| Compound | Space group | Functional | Result | expt. |
|---|---|---|---|---|
| half-Heusler TiPtSn | - | hybrid DFT (HSE06) | calculated direct band gap 2.18 eV | - |
| Ba2NbN3 | C2/c | hybrid DFT (HSE06) | calculated direct band gap 2.93 eV | - |
| Ga3Sb2H3 | P21 | r2SCAN+D4 | calculated direct band gap 0.96 eV | - |
| SrSiN2 | I-42d | hybrid DFT (HSE06) | calculated direct band gap 4.77 eV | SrSiN2 (P21/c): band gap 4.2 eV (powder, diffuse reflectance) |
| Mo2AsTeSe3 | P-3m1 | hybrid DFT (HSE06) | calculated direct band gap 1.53 eV | - |
| Cs2(N3)(OH) | Pnma | hybrid DFT (HSE06) | calculated direct band gap 5.37 eV | - |
| Na4Al3Si3O12Cl | P-43n | hybrid DFT (HSE06) | calculated direct band gap 6.51 eV | - |
| Sr3Bi2Te2S4 | R-3m | hybrid DFT (HSE06) | calculated direct band gap 1.56 eV | - |
| ZrAuGa | F-43m | hybrid DFT (HSE06) | calculated direct band gap 1.01 eV | - |
| YBr3 | P63/mcm | hybrid DFT (HSE06) | calculated direct band gap 3.80 eV | - |
| PbCl2-type BaBrCl | Pnma | hybrid DFT (HSE06) | calculated direct band gap 5.64 eV | - |
| stannite Ag2CdGeSe4 | I-42m | r2SCAN+rVV10 | calculated direct band gap 0.28 eV | - |
| InTiTaO6 | P42nm | DFT (r2SCAN) | calculated direct band gap 2.64 eV | - |
| Cs2HfCl6 | Fm-3m | hybrid DFT (HSE06) | calculated direct band gap 5.53 eV; calculated band gap including spin-orbit coupling 5.44 eV | optical gap 5.6 eV (powder, photoluminescence excitation maximum of the intrinsic 375 nm emission) |
| BaGeP2S6 | Pc | hybrid DFT (HSE06) | calculated direct band gap 3.57 eV | - |
| ScOCl (scandium oxychloride) | Pmmn | hybrid DFT (HSE06) | calculated direct band gap 5.98 eV | - |